Computed values

* orthorhombic Sc₂AlInN₄ (#25): WC calculated band gap 1.22 eV
* orthorhombic BiSeCl (#62), (010) slab, 6.2 Å thin film: HSE06@PBE calculated band gap 2.19 eV
* LuSi2TaO8 (I-4m2): HSE06@PBE calculated band gap 5.46 eV
* tetragonal BaAl₄ (#139), (100) slab, 18.1 Å thin film: GGA-PBE calculated band gap 0.00 eV
* GaAs, (101̄0)-oriented film, roughly 10 Å in thickness, outermost As sites occupied by Sb: GLLB-SC calculated band gap 0.61 eV
* tetragonal ordered In₀.₅Al₀.₅P (#115): HSE06@PBE calculated band gap 2.14 eV; vs observed: In0.5Al0.5P (zincblende random alloy, F-43m): smallest direct gap = 2.6 eV (film, low-temperature optical absorption)
* GeI2, sheet: HSE calculated band gap 2.80 eV
* zinc-blende CuCl (F-43m): revPBE calculated band gap 0.92 eV; vs observed: band gap = 3.39 eV (γ)
* hexagonal ScH₂Cl (#191), (112̄0) slab, 5.4 Å thin film: GGA-PBE calculated band gap 0.58 eV
* InTe (P63/mmc), sheet, 1 layer: PBEsol+D3 calculated band gap 1.56 eV; vs observed: InTe (P63/mmc): band gap = 2.1 eV (film, 1 layer, scanning tunnelling spectroscopy)
* orthorhombic InGa₂AlP₄ (#38): PBEsol0 calculated band gap 2.69 eV
* monoclinic Hf₂TiSnO₈ (#3): HSE calculated band gap 4.72 eV
* monoclinic Cs₄PdNiSb₄ (#12): HSEsol calculated band gap 1.18 eV
* SiO2, (001) film, about 9 Å thick, with Se for the outermost O: HSEsol calculated band gap 3.50 eV
* beta-TaNO (P21/c), (001) surface, 10.3 Å film: HSE06@PBE calculated band gap 3.12 eV; vs observed: bulk TaNO (P21/c): band gap = 2.5 eV (approximate value)
* tetragonal LiGaSe₂ (#115): GW (G0W0 from PBE) calculated band gap 2.48 eV; vs observed: LiGaSe2 (Pna21): band gap = 3.34 eV (single crystal, 298 K)
* trigonal MgCd₂ZnS₄ (#156): HSE06@PBE calculated band gap 2.70 eV
* orthorhombic ordered MoGe₀.₅Si₁.₅ (#38), (010) slab, 6.8 Å thin film: r²SCAN calculated band gap 0.00 eV
* CdZnTe2 (Cm), (010) surface, 6.6 Å film: HSE06@PBE (remark: doubtful: the k-points may have missed a band edge, or a crossing of bands) calculated band gap 2.34 eV
* rhombohedral ordered Ba₀.₅Sr₀.₅O (#166), (112̄0) slab, 7.6 Å thin film: r²SCAN calculated band gap 2.16 eV
* rock-salt PbSe (Fm-3m), (110) surface, 11.0 Å film: r²SCAN calculated band gap 0.30 eV; vs observed: bulk PbSe (Fm-3m): band gap = 0.27 eV (powder, diffuse reflectance)
* trigonal Mg₄Sn₃SiN₈ (#156): GGA-PBEsol calculated band gap 0.00 eV
* Si₅GeP₆, free-standing 2D crystal: revTPSS calculated band gap 1.83 eV
* monoclinic Co₂Ir₇Ag₂Cu (#6): GGA-PBE calculated band gap 0.00 eV